Computed values

GGA-PBEsol gives PtFe [P4/mmm] (on the lattice of MnFe) a net magnetic moment of 0.00 μB/atom. When unstrained Fe0.5Pt0.5 (alloy, Fm-3m) is measured, the saturation moment per atom is 1.48 μB (4.2 K, magnetization). PBE+U predicts that NiS2O5 [No. 15] has a net magnetic moment of 0.00 μB/atom. GGA-PBE predicts that Ni4ZnO5 [No. 71] (+3% biaxial strain parallel to (001)) (remark: doubtful) has a net magnetic moment of 0.78 μB/atom. HSE03 predicts that a two-dimensional crystal of CrGeTe3 (chromium germanium telluride) has a net magnetic moment of 0.60 μB/atom.